| Crystal | Space group | Case | lab value | Method | Remark | Result |
|---|---|---|---|---|---|---|
| LuYLa₂O₆ (11-20) | P3m1, #156 | slab thickness = 7.6 Å | - | WC | - | calculated bandgap 3.19 eV |
| 4Hb-TaSe₂ | P6₃/mmc, #194 | I substituting for Se (site 1 of 2), sublattice concentration 1/24 | - | PET-MAD-S 1.6 (machine-learned potential) | doubtful: it includes the strain energy of another functional's geometry | substitution energy 0.46 eV |
| ordered Mg₁.₅Zn₀.₅Sn₀.₅Si₀.₅O₄ | R3m, #160 | - | - | r2SCAN+D3(BJ)-ATM | - | static dielectric constant ε_0 10.4 |
| B1 RbCl (001) | - | slab thickness = 13.1 Å | RbCl (Fm-3m): electron affinity 0.5 eV (film, photoelectric yield with synchrotron radiation) | DFT-PBEsol | - | electron affinity (EA) 1.25 eV |
| MoTiN₂ | P-3m1, #164 | neutral missing Mo atom, calculated in a cell of 36 atoms | - | DFT-PBEsol | - | avg. 1NN radial relaxation around the defect (+ outward, − inward) 0.067 Å; largest atomic shift in the host crystal 0.249 Å |
| WTe₂ | - | sheet | - | DFT (LDA) | - | electron affinity (EA) 3.94 eV |
| Al₄Mg | R-3m, #166 | - | - | DFT-PBE | - | a-axis length 2.921 Å; c 35.75 Å; ρ 2.494 g/cm³; mean nearest-neighbor separation 2.870 Å; shortest interatomic contact 2.858 Å |
| SnZnSb₂ | R3m, #160 | - | SnZnSb2 (phase not stated): density 5.67 g/cm³ (298 K, X-ray) | DFT-PBEsol | - | a-axis length 4.443 Å; c 21.70 Å; ρ 5.742 g/cm³; mean nearest-neighbor separation 2.680 Å; shortest interatomic contact 2.602 Å |
| HCdOCl | P63mc | F substituting for O, 1 in 8 | - | DFT (r2SCAN) | - | calculated width of the largest electronic gap close to E_F 2.789 eV; calculated HOMO-LUMO energy gap ΔE_HL 0.000 eV |
| HfSiC₂ | R3m, #160 | neutral antisite C on the Si sublattice, calculated in a cell of 28 atoms | - | HSE06@PBE | - | calculated width of the largest electronic gap close to E_F 1.774 eV; calculated HOMO-LUMO energy gap ΔE_HL 1.774 eV |
| NiSi (010) | Pmmn, #59 | slab thickness = 11.5 Å | NiSi (Pnma): work function 4.82 eV | vdW-DF2 | - | work function 4.70 eV |
| WMoS4 | P-3m1 | neutral S-on-Mo antisite, 48-atom cell | - | PBE+D3(BJ) | - | avg. 1NN radial relaxation around the defect (+ outward, − inward) 0.018 Å; largest atomic shift in the host crystal 0.053 Å |
| Pt4Te3SSe4 | - | sheet | - | DFT-PBEsol | doubtful | ionization potential (IP) 5.07 eV |
| Co2NiSi6 | P-3m1 | - | - | DFT-PBEsol | - | electronic density of states near the Fermi level (within about 0.4 eV) 0.227 states/eV per atom |
| AlSc₂ (10-10) | P6₃/mmc, #194 | slab thickness = 8.4 Å | - | DFT-PBEsol | - | electronic density of states near the Fermi level (within about 0.2 eV) 1.013 states/eV per atom |
| rutile-type RuO₂ (100) | - | slab thickness = 11.2 Å | - | DFT-PBEsol | - | electronic density of states near the Fermi level (within about 0.2 eV) 0.590 states/eV per atom |